{"formula": "In2AlGaO6", "sg": "Imm2", "xc": "PBE0@PBE", "calculated VBM–CBM gap [eV]": 4.47}
{"formula": "FeHgBaAs2", "sg": "F222, #22", "xc": "RPBE", "calculated VBM–CBM gap [eV]": 0.00}
{"formula": "β-BiI", "sg": "C2/m", "case": "+2% uniaxial strain along [100]", "experiment": "unstrained BiI (C2/m): band gap 0.09 eV (ARPES)", "xc": "HSE06@PBE", "calculated VBM–CBM gap [eV]": 1.00}
{"formula": "NaYO2", "sg": "R-3m", "xc": "DFT (PBEsol)", "calculated VBM–CBM gap [eV]": 4.28}
{"formula": "S", "sg": "P3121, #152", "experiment": "S (native sulfur, Fddd): band gap 2.6 eV (approximate)", "xc": "DFT (PBE)", "calculated VBM–CBM gap [eV]": 1.65}
{"formula": "SnGe6SeTe6", "sg": "Cm", "case": "+1.5% uniaxial strain along [100]", "xc": "HSE06@PBE", "calculated VBM–CBM gap [eV]": 0.66}
{"formula": "MgKSb", "sg": "P4/nmm, #129", "xc": "PBE0@PBE", "calculated VBM–CBM gap [eV]": 2.58}
{"formula": "ordered Mg0.25Zn0.75O", "sg": "P3m1, #156", "case": "+2% isotropic strain within the (0001) plane", "experiment": "Mg0.25Zn0.75O (alloy, P63mc): band gap 3.83 eV (film, optical absorption)", "xc": "HSE06@PBE", "calculated VBM–CBM gap [eV]": 2.99}
{"formula": "ordered TiS0.5Te1.5", "sg": "P3m1, #156", "case": "same cell size and shape as Mo2STe3", "xc": "rev-vdW-DF2", "calculated VBM–CBM gap [eV]": 0.00}
{"formula": "Cu2Au3Pd2Si3", "sg": "P2/m, #10", "case": "uniaxially strained by -0.8% along [010]", "xc": "DFT (PBEsol)", "calculated VBM–CBM gap [eV]": 0.00}
{"formula": "NiPd2RuSi4", "sg": "Pm, #6", "case": "uniaxially strained by -1.2% along [100]", "xc": "DFT (PBEsol)", "calculated VBM–CBM gap [eV]": 0.00}
{"formula": "AlNbAs2Br2", "case": "sheet", "xc": "HSE06@PBE", "calculated VBM–CBM gap [eV]": 1.06}
{"formula": "ZrO2", "sg": "P42/mnm, #136", "case": "same cell size and shape as TiO2", "experiment": "ZrO2 (phase not stated): band gap 5.8 eV (gate oxide)", "xc": "r2SCAN meta-GGA", "calculated VBM–CBM gap [eV]": 4.56}
{"formula": "matlockite-type SrFBr", "case": "shear strain of +1.8% between the [001] and [110] directions", "xc": "HSE06@PBE", "calculated VBM–CBM gap [eV]": 6.39}
{"formula": "ordered Sc0.25In0.25Al0.5N", "sg": "I-4, #82", "case": "uniaxially strained by -1.2% along [001]", "xc": "DFT (PBEsol)", "calculated VBM–CBM gap [eV]": 2.55}
{"formula": "alpha-quartz BeF2", "sg": "P3121, #152", "xc": "DFT (PBE)", "calculated VBM–CBM gap [eV]": 8.22}
{"formula": "BN", "sg": "Fmm2", "case": "+2.4% biaxial strain in the (010) plane, other dimensions held", "experiment": "unstrained BN (hexagonal (α-BN), P63/mmc): band gap 6.0 eV (approximate)", "xc": "HSE06@PBE", "calculated VBM–CBM gap [eV]": 4.51}
{"formula": "ZnNaAs", "sg": "P4/nmm, #129", "xc": "HSE06@PBE", "calculated VBM–CBM gap [eV]": 1.20}
{"formula": "PtK2H6", "sg": "Fm-3m, #225", "case": "-1.2% isotropic strain within the (110) plane", "xc": "DFT (PBE)", "calculated VBM–CBM gap [eV]": 3.96}
{"formula": "WTeSO9", "sg": "P3m1, #156", "xc": "LAK", "calculated VBM–CBM gap [eV]": 0.00}
{"formula": "Zn2CdPtSc2", "sg": "Amm2, #38", "case": "shear strain of +3.6% between the [100] and [010] directions", "xc": "WC", "calculated VBM–CBM gap [eV]": 0.00}
{"formula": "SiO2", "sg": "P6222", "experiment": "SiO2 (amorphous, fused silica): band gap 9.0 eV (298 K)", "xc": "GW (G0W0@PBE)", "calculated VBM–CBM gap [eV]": 8.65}
{"formula": "ordered In0.4Ga0.2Al0.4P", "sg": "Cm, #8", "case": "-2% isotropic strain within the (001) plane", "xc": "DFT (PBE)", "calculated VBM–CBM gap [eV]": 1.43}
{"formula": "W3TaS8", "sg": "Pmm2, #25", "case": "+2% isotropic strain within the (010) plane", "xc": "DFT-LDA", "calculated VBM–CBM gap [eV]": 0.00}